We ran HSE on a neutral Pd vacancy (12-fold site) in VPd5As in P4/mmm (28-atom cell, from the pure elements) (remark: doubtful: it includes the strain energy of another functional's geometry) and found that its E_form is 2.3 eV.
We ran HSEsol on an aluminum-for-zinc substitution (Al_Zn) (site 1 of 2) in La5Zn3 in P4/mmm (1 in 12) and found that its density of states within about 0.4 eV of the Fermi energy is 0.802 states/eV per atom.
We ran r²SCAN on the (010) facet of Rb2LiVS4 in Fddd (13.0 Å film) and found that its electron affinity (EA) is 3.9 eV.
We ran PET-OMat-S (machine-learned potential) on the (100) facet of Ni3In in I4/mmm (7.5 Å film) and found that its surface energy is 1.6 J/m².
When the neutral chlorine vacancy (Vac_Cl) in vanadium(III) chloride (VCl3) in P-31m (24-atom cell, V-rich) is calculated with r2SCAN+D3(BJ), the E_form is 0.4 eV.
We ran r2SCAN+D3(BJ) on a neutral platinum-on-selenium antisite (Pt_Se) (site 4 of 6) in Hf4PtSe6Te4 in P3m1 (45-atom cell) and found that its mean outward relaxation of the nearest neighbours around the defect is -0.098 Å and its largest atomic shift in the host crystal is 0.112 Å.
We ran HSE on the (100) facet of Pd5Sn in C2/m (16.5 Å film) and found that its WF is 4.6 eV.
When the neutral hafnium vacancy (V_Hf) (next to 5 Ge, 5 Hf and 5 Ti) in ordered Hf2.5Ti2.5Ge3 in Amm2 (32-atom cell) is calculated with GGA-PBEsol, the density of states within about 0.4 eV of the Fermi energy is 0.620 states/eV per atom.
We ran r²SCAN on aluminum nitride (AlN) in Fm-3m and found that its calculated bandgap is 5.6 eV. Measurements on AlN (wurtzite, P63mc) find a band gap of 6.2 eV (300 K, direct).
When a 2D slab of InGaSe3 in P21/m (2 layers) is calculated with HSE06+D3(BJ), the calculated lowest direct band-gap energy E_dir is 1.949 eV.
We ran r²SCAN on Cd substituting for Au in PdAuSn in I4mm (1 in 9) and found that its unit-cell parameter a is 3.586 Å, its lattice constant c is 8.575 Å, its mean dopant–neighbour distance over the 10 closest atoms is 2.919 Å and its atomic volume change ΔΩ/Ω0 is 0.426 %.
When the (10-10) facet of Pt3GeBi5 in P31m (22.7 Å film) is calculated with GGA-PBEsol, the density of states within about 0.2 eV of the Fermi energy is 0.496 states/eV per atom.
We ran GGA-PBEsol on the (11-20) facet of Rb2LiRhBr6 in P-3m1 (7.3 Å film) and found that its electron affinity (EA) is 4.0 eV.
We ran sX-LDA on an aluminum-for-gallium substitution (Al_Ga) in digallium pentatelluride (Ga2Te5) in I4/m (1 in 16) and found that its calculated largest gap near EF is 1.330 eV and its calculated E_LUMO − E_HOMO is 1.330 eV. Experiment gives Ga2Te5 (I4/m) a smallest direct gap of 1.36 eV (film, optical absorption corrected for scattering).
When a copper-for-cobalt substitution (Cu_Co) in Li2CoGeS4 in Pc (1 in 4) is calculated with r2SCAN+rVV10, the total spin moment ms of the cell is 10 μ_B and the largest single-site spin moment (m_max) is 2.420 μ_B.
We ran DFT-LDA on a neutral tungsten-on-molybdenum antisite (W_Mo) (next to 8 Mo) in WMo8 in I4/mmm (27-atom cell, W-rich) (remark: doubtful: it includes the strain energy of another functional's geometry) and found that its E_form is 0.0 eV.
We ran HSE on Rh2Zn in I4/mmm and found that its calculated bandgap is 0.0 eV.
We ran DFT-LDA on a sheet of VTe2 in R3m (4 layers) and found that its density of states within about 0.2 eV of the Fermi energy is 0.749 states/eV per atom, its electron spin polarization in an energy window around EF is -9.47 % and its largest single-site spin moment (m_max) is 0.655 μ_B.
When the (001) facet of Ca3Ir2Zn3 in Cmcm (7.4 Å film) is calculated with HSE, the WF is 3.8 eV.
We ran DFT-LDA on a (111) slab of titanium trialuminide (TiAl3) (about 9 Å thick, with Rh for the outermost Al) and found that its calculated bandgap is 0.0 eV.
When the (010) facet of Ca2Fe2Ge2N in C2/m (9.8 Å film) is calculated with WC, the WF is 3.4 eV.
We ran DFT-LDA on the (11-20) surface of SrCaPtAl in R3m (8.6 Å film) and found that its WF is 3.3 eV.
We ran HSE on Ge2MgSb7Te14 in P3m1 (middle pair) and found that its calculated E_LUMO − E_HOMO is 0.000 eV.
We ran r²SCAN on a (100) slab of Nb2Au (about 8 Å thick, with W for the outermost Nb) and found that its WF is 4.3 eV.